Calculated properties

compound	space group	functional	volume [Å³/atom]	experiment
3R-tungsten disulfide	R3m, No. 160	rVV10	18.6	volume 17.74 Å³/atom (diffraction)